Li3Sb (lithium antimonide) (space group No. 71); BLYP; volume: 18.1 Å3/atom; vs measured: Li3Sb (Fm-3m): volume 17.75 Å³/atom (diffraction)
GaInN2 (space group No. 166); PET-MAD-S 1.6+D3(BJ) (machine-learned potential); volume: 10.9 Å3/atom
alpha-GeSe (space group Pnma); rev-vdW-DF2; volume: 23.4 Å3/atom; vs measured: volume 22.91 Å³/atom (diffraction)
Bi3SbS2Te3Se (space group No. 8); r²SCAN+rVV10; volume: 30.6 Å3/atom
wurtzite aluminum phosphide; AM05; volume: 20.8 Å3/atom
D019 Ni3Sn; PET-MAD-S 1.6 (machine-learned potential); volume: 12.5 Å3/atom; vs measured: volume 12.89 Å³/atom (diffraction)
AgCu (space group No. 129); DFT (r2SCAN); volume: 14.4 Å3/atom
ThNi2B2C (space group Fmmm); DFT (PBEsol); volume: 11.2 Å3/atom
Cu (space group Fm-3m); revPBE; volume: 12.3 Å3/atom; vs measured: volume 11.81 Å³/atom (diffraction)
CuPt-ordered Ga2PAs (space group R3m); WC; volume: 21.8 Å3/atom
SnSi3 (space group No. 122); GFN1-xTB (tight binding); volume: 17.5 Å3/atom
TiMo (space group Cmmm); r²SCAN+SOC; volume: 15.8 Å3/atom
PtZnSn2 (space group No. 164); DFT (PBE); volume: 21.8 Å3/atom
Fe4Sb3AsS4 (space group No. 1); PET-OMat-S (machine-learned potential); volume: 16.1 Å3/atom
CdMgSSe (space group No. 156); DFT (PBEsol); volume: 25.4 Å3/atom
3R-zinc indium sulfide; r²SCAN+D3(BJ); volume: 22.7 Å3/atom; vs measured: volume 22.65 Å³/atom (diffraction)
CuAu3 (space group Pm-3m); MACE-MPA-0 (machine-learned potential); volume: 16.7 Å3/atom; vs measured: volume 15.76 Å³/atom (diffraction)
V6BiSb3 (space group R3m); PET-MAD-S 1.6 (machine-learned potential); volume: 18.0 Å3/atom
In2GaP3 (space group P3m1); PET-OMAD-S (machine-learned potential); volume: 23.6 Å3/atom
Cd3Hg2SeTe4 (space group I-4m2); DFT (PBE) (remark: doubtful: it relaxed to a cell whose proportions differ from the given one's by over 8%); volume: 35.2 Å3/atom
CsRbNa2H4O4 (space group No. 8); DFT (PBE); volume: 18.6 Å3/atom
BeCdSn2P4 (space group No. 82); DFT (PBE); volume: 23.0 Å3/atom
LiVO3 (lithium metavanadate) (space group No. 15); MACE-MPA-0 (machine-learned potential); volume: 16.5 Å3/atom
AlB2-type titanium diboride; DFT (PBEsol); volume: 8.4 Å3/atom; vs measured: volume 8.59 Å³/atom (diffraction)